{"formula": "ordered Sc0.5Ga0.5N", "sg": "R-3m", "case": "fixed ScInN2 cell", "xc": "GW (G0W0 from PBE)", "calculated smallest direct gap [eV]": 2.823}
{"formula": "Zn2SSe", "sg": "P3m1", "xc": "PBEsol", "volume [Å³/atom]": 20.8}
{"formula": "KTaO3", "sg": "Pm-3m", "case": "-4.5% uniaxial strain along [111]", "xc": "r²SCAN", "remark": "without LO-TO splitting", "highest zone-center phonon [cm-1]": 573, "observed": "unstrained KTaO3 (Pm-3m): highest zone-centre phonon = 546 cm⁻¹ (single crystal, 300 K, hyper-Raman scattering)"}
{"formula": "chalcopyrite CuInS2", "sg": "I-42d", "case": "-3% biaxial strain in the (100) plane, other dimensions held", "xc": "PBE+D3", "remark": "doubtful: the gap is so narrow that the bands may be crossed or inverted", "calculated smallest direct gap [eV]": 0.018, "observed": "unstrained CuInS2 (chalcopyrite, I-42d): band gap = 1.5 eV (298 K)"}
{"formula": "ordered ZrS0.5Se1.5", "sg": "P3m1", "xc": "GFN1-xTB (tight binding)", "remark": "doubtful: it relaxed to a cell whose proportions differ from the given one's by over 8%", "calculated smallest direct gap [eV]": 0.115}
{"formula": "Ru2WTi", "sg": "P4/mmm", "case": "under biaxial strain of -1.5% in the (001) plane", "xc": "PW91", "density of states within about 0.2 eV of the Fermi level [states/eV per atom]": 0.702, "mean Fermi velocity [10⁵ m/s]": 4.759}
{"formula": "ordered Ge0.25Si0.75", "sg": "P-4m2", "case": "under biaxial strain of -1% in the (100) plane", "xc": "GFN1-xTB (tight binding)", "remark": "without LO-TO splitting", "highest zone-center phonon [cm-1]": 451, "observed": "Ge0.25Si0.75 (diamond-type random alloy, Fd-3m): highest zone-centre phonon = 502 cm⁻¹ (film, 300 K, Raman scattering)"}
{"formula": "HfLaKO4", "sg": "P4/nmm", "xc": "mBJ", "electron effective mass [m_e]": 3.44}
{"formula": "Bi2AgCoY2", "sg": "R3m", "case": "under biaxial strain of +1% in the (0001) plane", "xc": "PBEsol", "volume [Å³/atom]": 23.8}
{"formula": "HAlO2", "sg": "Pnma", "case": "fixed HGaO2 cell", "xc": "PBEsol", "lowest optical phonon at the zone centre (negative if imaginary) [cm⁻¹]": 140.3, "mean electronic relative permittivity": 3.161, "long-wavelength refractive index (mean over directions)": 1.778, "observed": "unstrained HAlO2 (diaspore, Pnma): refractive index = 1.75 (at 589 nm)"}
{"formula": "PbAu2PSb", "sg": "Amm2", "xc": "SevenNet-0 (machine-learned potential)", "volume [Å³/atom]": 26.4}
{"formula": "ordered Sc0.5Al0.5N", "sg": "P-6m2", "xc": "PBE", "calculated smallest direct gap [eV]": 1.961}
{"formula": "SbB5P6", "sg": "Amm2", "xc": "GFN1-xTB (tight binding)", "volume [Å³/atom]": 17.1}
{"formula": "Co3Nb3Ge2Si", "sg": "P-62m", "xc": "PBEsol", "formation energy [eV/atom]": -0.55}
{"formula": "CaMg7Ge4", "sg": "P-43m", "case": "on the lattice of CaMg7Si4", "xc": "HSEsol", "calculated band gap [eV]": 0.76}
{"formula": "tetragonal BiOCl", "sg": "P4/nmm", "xc": "PBE+D3(BJ)", "elastic constant C33 [GPa]": 53.36, "elastic constant C44 [GPa]": 24.65, "Poisson's ratio (Hill average)": 0.278}
{"formula": "PbSi3C2Ge2", "sg": "Cm", "xc": "PET-MAD-S 1.6 (machine-learned potential)", "formation energy [eV/atom]": 0.34}
{"formula": "ordered W0.25Mo0.75", "sg": "P2/m", "case": "[001] axis strained uniaxially by +1.2%", "xc": "PBEsol", "volume [Å³/atom]": 15.5}
{"formula": "ordered PbZr0.5Hf0.5O3", "sg": "P4/mmm", "xc": "r²SCAN", "formation energy [eV/atom]": -2.79}
{"formula": "WMoS2Se2", "sg": "P3m1", "case": "+2% biaxial strain in the (0001) plane, other dimensions held", "xc": "PBE+D3(BJ)", "remark": "without LO-TO splitting", "highest zone-center phonon [cm-1]": 429}
{"formula": "Ti2ZrPb3O9", "sg": "Cmmm", "case": "P = 8 GPa", "xc": "r²SCAN", "volume [Å³/atom]": 12.4}
{"formula": "3R-MoS2", "sg": "R3m", "xc": "HSE06@PBE", "calculated smallest direct gap [eV]": 2.349}
{"formula": "ordered Hf0.4Zr0.2Ti0.4N", "sg": "R3m", "case": "under biaxial strain of +1.5% in the (0001) plane", "xc": "LDA", "strain normal to the (0001) plane [%]": -1.204}
{"formula": "ZnNi3Fe2", "sg": "P4/mmm", "xc": "MS2", "remark": "doubtful: it includes the strain energy of another functional's geometry", "formation energy [eV/atom]": -0.11}
{"formula": "HgS", "sg": "P63mc", "case": "under biaxial strain of +0.75% in the (0001) plane", "xc": "WC", "volume [Å³/atom]": 26.2, "observed": "unstrained HgS (F-43m): volume = 25.05 Å³/atom (diffraction)"}
{"formula": "Co2FeCrP2", "sg": "P-62m", "xc": "PBEsol", "remark": "doubtful: it includes the strain energy of another functional's geometry", "formation energy [eV/atom]": -0.63}
{"formula": "Mg2Cd2SeTe3", "sg": "Fmm2", "xc": "PBEsol", "remark": "without LO-TO splitting", "highest zone-center phonon [cm-1]": 271}
{"formula": "VWS2Se2", "sg": "P-6m2", "xc": "revPBE", "remark": "doubtful: it includes the strain energy of another functional's geometry", "formation energy [eV/atom]": -0.64}
{"formula": "BiSbSeTe2", "sg": "C2/m", "xc": "PBE+D3", "volume [Å³/atom]": 32.6}
{"formula": "CuKH2Te2", "sg": "Pm", "case": "fixed KNaH2Te2 cell", "xc": "LDA+U", "calculated smallest direct gap [eV]": 1.082}
{"formula": "Ga2B3N4As", "sg": "R3m", "case": "under biaxial strain of -1.2% in the (0001) plane", "xc": "r²SCAN", "density of states within about 0.2 eV of the Fermi level [states/eV per atom]": 0.128}
{"formula": "Ta2Ni2Cd2O9", "sg": "P-3c1", "xc": "PBE+U", "formation energy [eV/atom]": -2.27}